Calculated properties

BaLa3Zn2 (space group P4mm) was studied in DFT-HSE06, where its formation energy equals -0.2 eV per atom.

rhombohedral Ti₂CSb (space group R-3m, no. 166) was studied in DFT-PBEsol, where its formation energy equals -0.7 eV per atom.

rhombohedral In₂SnS (space group R-3m, no. 166) was studied in DFT-PBEsol, where its formation energy equals -0.2 eV per atom.

Within DFT (LDA), orthorhombic BeZnS₂ (space group Pmc2₁, no. 26) (remark: doubtful: it includes the strain energy of another functional's geometry) is found to have a formation energy of -1.0 eV per atom.

Within PET-MAD-S 1.6 (machine-learned potential), triclinic CsMgBeBr₅ (space group P1, no. 1) is found to have a formation energy of -1.7 eV per atom.

In3AlGa2Sb6 (space group P31m) was studied in PET-MAD-S 1.6 (machine-learned potential), where its formation energy equals -0.2 eV per atom.

Within DFT-HSE06, tetragonal TaPd₆Sn (space group P4/mmm, no. 123) is found to have a formation energy of -0.6 eV per atom.

Within optB86b-vdW, CaCuSi3 (space group I4mm) is found to have a formation energy of -0.3 eV per atom.

tetragonal CaAlSi (space group I4₁md, no. 109) was studied in vdW-DF-cx, where its formation energy equals -0.4 eV per atom.

tetragonal LaZnGe (space group P4/nmm, no. 129) was studied in DFT-r2SCAN, where its formation energy equals -0.4 eV per atom.

Within RPA@r2SCAN, In4P2AsSb (space group P3m1) is found to have a formation energy of -0.2 eV per atom.

monoclinic Pb₅Se₃Te₂ (space group C2/m, no. 12) was studied in DFT (LDA) (remark: doubtful: it includes the strain energy of another functional's geometry), where its formation energy equals -0.5 eV per atom.

Within vdW-DF2, tetragonal RbMg₄Sb₃ (space group P4/mmm, no. 123) is found to have a formation energy of -0.5 eV per atom.

CdWN2 (space group P63/mmc) was studied in PET-OMAD-S (machine-learned potential), where its formation energy equals -0.2 eV per atom.

Within rVV10, monoclinic Mg₆TeS₅ (space group Cm, no. 8) is found to have a formation energy of -1.3 eV per atom.

Within DFT-HSE06, tetragonal Mg₂LiGaS₄ (space group I-42m, no. 121) is found to have a formation energy of -1.3 eV per atom.

Within AM05, tetragonal Pt₂MgGa (space group P4/mmm, no. 123) (remark: doubtful: it includes the strain energy of another functional's geometry) is found to have a formation energy of -0.7 eV per atom.

orthorhombic Rb₃KI₄ (space group Cmmm, no. 65) was studied in r2SCAN+D4, where its formation energy equals -1.9 eV per atom.

orthorhombic Co₄HfZrGe₄ (space group Cmmm, no. 65) was studied in WC (remark: doubtful: it includes the strain energy of another functional's geometry), where its formation energy equals -0.5 eV per atom.

trigonal Hf₂VNbN₄ (space group P3m1, no. 156) was studied in DFT-PBEsol, where its formation energy equals -1.5 eV per atom.

trigonal TiMo₃Se₂Te₆ (space group P3m1, no. 156) was studied in optB88-vdW (remark: doubtful: it includes the strain energy of another functional's geometry), where its formation energy equals -0.4 eV per atom.

orthorhombic copper germanium telluride (Cu₂GeTe₃) (space group Imm2, no. 44) was studied in mBEEF (remark: doubtful: it includes the strain energy of another functional's geometry), where its formation energy equals -0.1 eV per atom. When Cu2GeTe3 (phase not stated) is measured, the formation enthalpy is -92 kJ/mol (298 K, EMF).

MgSnAsP (space group I212121) was studied in DFT-r2SCAN, where its formation energy equals -0.4 eV per atom.

Within DFT-r2SCAN, Na2TeBr4I2 (space group I4/m) is found to have a formation energy of -1.0 eV per atom.

Within BEEF-vdW, tetragonal Pt₃Zn (space group P4/mmm, no. 123) is found to have a formation energy of -0.3 eV per atom.

TiHfV2N4 (space group P3m1) was studied in DFT-PBEsol, where its formation energy equals -1.4 eV per atom.

SrZn2AlSi (space group I4mm) was studied in DFT-PBEsol, where its formation energy equals -0.3 eV per atom.

orthorhombic manganese distannide (MnSn₂) (space group Pnnm, no. 58) was studied in DFT-HSE06 (remark: not the ground state; doubtful: it relaxed to a cell whose proportions differ from the given one's by over 8%), where its formation energy equals 0.1 eV per atom. Measurements on MnSn2 (tetragonal, I4/mcm) find a formation enthalpy of -27.4 kJ/mol (298 K).

monoclinic Ta₂S₅ (space group C2/m, no. 12) was studied in MACE-MPA-0 (machine-learned potential), where its formation energy equals -0.7 eV per atom.

Within DFT (LDA), trigonal In₂Ga₄PBi₅ (space group P3m1, no. 156) is found to have a formation energy of 0.0 eV per atom.

Ba2TcH7 (space group Cm) was studied in vdW-DF-cx, where its formation energy equals -0.6 eV per atom.

FeAs2 (space group Pnnm) was studied in DFT (LDA), where its formation energy equals -0.3 eV per atom. In experiments on FeAs2 (Pnnm), the formation enthalpy is -0.2971 eV/atom (powder, high-temperature calorimetry by Stolyarova).